DFT results

* Pd3S in Cmcm: DFT (r2SCAN) density 9.24 g/cm³, energy above competing phases -5 meV/atom, cohesive energy 4.08 eV/atom, states at Fermi level 0.25 per eV per atom [experimental value: Pd3S (Ama2): density = 9.57 g/cm³ (single crystal, calculated from measured cell, X-ray)]
* TlBiTe2 in R-3m: r2SCAN+rVV10 density 8.00 g/cm³, energy above competing phases -36 meV/atom, cohesive energy 2.82 eV/atom [experimental value: density = 8.06 g/cm³]
* LaCeN2 in R-3m: DFT (r2SCAN) volume 17.3 Å³ per atom
* pyrite-type NiS2: DFT (r2SCAN) largest atomic moment 1.31 μB, magnetisation 0.00 T, lead of parallel spins over the best other order -89.7 meV per magnetic atom [experimental value: ordered moment = 1.205 μB (for Ni, 1.5 K, time-of-flight neutron powder diffraction)]
* Cs2Cu3NiF10 in P-1: r2SCAN+U volume 15.3 Å³ per atom
* MoNiSi in Pnma: DFT (r2SCAN) volume 12.6 Å³ per atom
* V3O7 in C2/c: r2SCAN+U shear modulus 50 GPa, Young's modulus 125 GPa
* MnFeGa in P63/mmc: DFT (r2SCAN) volume 13.3 Å³ per atom
* GaAs: diffusion Monte Carlo on cohesion (with LDA's fixed nodes) cohesive energy by diffusion Monte Carlo 3.35 eV per atom [experimental value: cohesive energy = 3.25 eV per atom (zincblende)]
* (11-20) MgTi2O4 surface in R3m: DFT (r2SCAN) surface energy 1.58 J/m²
* BaRh3Sn2 in P6/mmm, (11-21) surface: DFT (r2SCAN) (remark: perhaps lowered by a distortion) surface energy 1.15 J/m²
* (111) Na2MnTiS4 surface in P2/m: DFT (r2SCAN) surface energy 0.31 J/m²
* cubic CaZrO3: r2SCAN0 calculated band gap 6.09 eV
* RhSi in Pnma: the RPA on formation and cohesion (on r2SCAN's orbitals) cohesive energy by the RPA 5.83 eV per atom, formation energy by the RPA -0.77 eV per atom [experimental value: RhSi (P213): formation enthalpy = -122.17 kJ/mol]
* Lu2Co2I in P63/mmc: DFT (r2SCAN) bulk modulus 61 GPa
* Y3FeAl3Si2 in P-62m: DFT (PBEsol) calculated band gap 0.00 eV
* BaGdCuO2(BO3) in P4bm: DFT (r2SCAN) density 6.70 g/cm³, energy above competing phases -3 meV/atom, cohesive energy 6.09 eV/atom
* TiAu4 in I4/m: DFT (r2SCAN) shear modulus 44 GPa, Young's modulus 121 GPa
* Hf4O in Cmce: the RPA on formation and cohesion (on r2SCAN's orbitals) cohesive energy by the RPA 6.70 eV per atom, formation energy by the RPA -1.14 eV per atom
* (010) BaB4S7 surface in Pmn2_1: DFT (r2SCAN) ionization potential 5.10 eV
* HoTi2Ga4 in I4/mmm: DFT (r2SCAN) shear modulus 63 GPa, Young's modulus 157 GPa
* Fe3GeSi2 in P6/mmm: DFT (r2SCAN) volume 13.5 Å³ per atom
* InBi in P4/nmm: the RPA on two polymorphs (on r2SCAN's orbitals) energy above the other structure by the RPA -6 meV per atom
* LaNiRhIn in Pmma: r2SCAN+rVV10 net moment 0.00 μB per atom